First-principles data

Compound & Space group & Case & Method & Remark & Result & lab value \\
\hline
rutile MnF2 & P42/mnm & - & DFT-PBEsol & - & spin moment at the Mn site 4.11 μB & ordered moment 5 μB (rutile, for Mn) \\
α-GeSe & - & - & optB88-vdW & - & E_f -0.3 eV per atom & formation enthalpy -50.3 kJ/mol (298.15 K, fluorine combustion calorimetry) \\
cubic Li2S & - & - & LAK & - & E_f -1.5 eV per atom & formation enthalpy -441 kJ/mol (298 K) \\
tetragonal Na3PS4 & P-421c & - & revTPSS & - & calculated band gap 2.5 eV & band gap 4.05 eV (powder, UV-vis diffuse reflectance) \\
stannite-type SnCoCu2S4 & - & - & HSEsol & - & calculated direct band gap 1.72 eV & - \\
Sr-åkermanite (Sr2MgSi2O7) & P-421m & on the r2SCAN structure & G0W0@HSE06 & - & calculated band gap 8.2 eV & optical gap 7.0 eV (roughly, between 10 K and room temperature, from the excitation spectra of Eu²⁺) \\
orthorhombic CrSb2 & Pnnm, No. 58 & - & BEEF-vdW & - & P-wave velocity 4.05 km s⁻¹; S-wave velocity V_S 2.44 km s⁻¹; Debye temperature θ_D 276 K & Debye temperature 290 K (marcasite/loellingite type, 90 K, calorimetric, maximum of the temperature-dependent Debye temperature) \\
orthorhombic V2Ni3O8 & Cmce, No. 64 & - & DFT-PBEsol & - & E_f -1.6 eV per atom & - \\
tetragonal AlNaGe & P4/nmm, No. 129 & - & rVV10 & - & atomic volume 22 Å^3/atom & volume 21.46 Å³/atom (diffraction) \\
orthorhombic Sb2Se3 & Pnma, No. 62 & - & r2SCAN+D4 & - & atomic volume 28 Å^3/atom & volume 27.09 Å³/atom (diffraction) \\
bixbyite In2O3 & - & - & LAK & - & bulk modulus 163 GPa & bulk modulus 184 GPa (powder, synchrotron XRD in diamond anvil cell at room temperature) \\
hexagonal Al2Be3Si6O18 & P6/mcc, No. 192 & - & SCAN & - & isotropic shear modulus 80.2 GPa; E (polycrystalline average) 211 GPa; isotropic Poisson's ratio 0.314; second-order elastic constant C11 314 GPa; second-order elastic constant C12 134 GPa; second-order elastic constant C13 127 GPa & shear modulus 78.8 GPa (beryl, single crystal, 298 K), Poisson's ratio 0.306 (beryl, single crystal, 298 K, sample of density 2.724 g/cm3, Hill average from single-crystal elastic constants, ultrasonic pulse), C11 297.1 GPa (beryl, single crystal, 298 K, sea green beryl), C12 128.9 GPa (hexagonal, single crystal, 298 K), C13 118.5 GPa (hexagonal, single crystal, 298 K) \\
orthorhombic Bi2Sr2O5 & Pnma, No. 62 & - & vdW-DF-cx & - & unit-cell parameter a 14.205 Å; cell parameter along the b axis 6.179 Å; cell length c 7.630 Å & a = 14.307 Å (powder XRD, on the paper's own axes) \\
orthorhombic InYBa2Te5 & Cmc2_1, No. 36 & - & PBE+D3 & - & unit-cell parameter a 4.520 Å; cell parameter along the b axis 20.011 Å; cell length c 14.029 Å & a = 4.514, b = 20.087, c = 14.093 Å (153 K, diffraction, on the paper's own axes) \\
EuCdGeSe4 & Ama2 & on the r2SCAN+rVV10 structure & LC-ωPBE & - & calculated direct band gap 6.42 eV & band gap 2.25 eV (orthorhombic) \\
monoclinic ZrS3 & P2_1/m, No. 11 & - & DFT-PBE & the highest polar mode's & TO phonon frequency at Γ 517 cm^-1 & - \\
L12 Rh3Sc & - & - & HSEsol & - & atomic volume 14 Å^3/atom & volume 14.81 Å³/atom (diffraction) \\
tetragonal RhTi & P4/mmm, No. 123 & - & optB88-vdW & - & P-wave velocity 5.52 km s⁻¹; S-wave velocity V_S 2.34 km s⁻¹; Debye temperature θ_D 320 K & RhTi (phase not stated): Debye temperature 383 K (calorimetric) \\
rhombohedral YbNaS2 & R-3m, No. 166 & - & DFT-r2SCAN & - & atomic volume 22 Å^3/atom & volume 21.68 Å³/atom (293 K, diffraction) \\
monoclinic InSb2S4Cl & C2/m, No. 12 & lattice parameters and atomic positions from r2SCAN+rVV10 & an optimally tuned hybrid with spin-orbit coupling & - & calculated direct band gap 2.20 eV & band gap 1.8 eV (UV-vis diffuse reflectance) \\
gray Se & - & - & B3LYP & it relaxed far from the starting structure & unit-cell parameter a 5.389 Å; cell length c 4.958 Å & a = 4.36 Å (hexagonal, 298 K) \\
tetragonal Sn3NaK3Se8 & P4/nbm, No. 125 & - & BEEF-vdW & - & unit-cell parameter a 8.421 Å; cell length c 13.991 Å & - \\
siderite (FeCO3) & R-3c, No. 167 & - & revPBE & - & atomic volume 10 Å^3/atom & volume 9.77 Å³/atom (diffraction) \\
cubic ZnS2 & Pa-3, No. 205 & structure from r2SCAN relaxation & PBE0 & - & calculated direct band gap 3.58 eV & - \\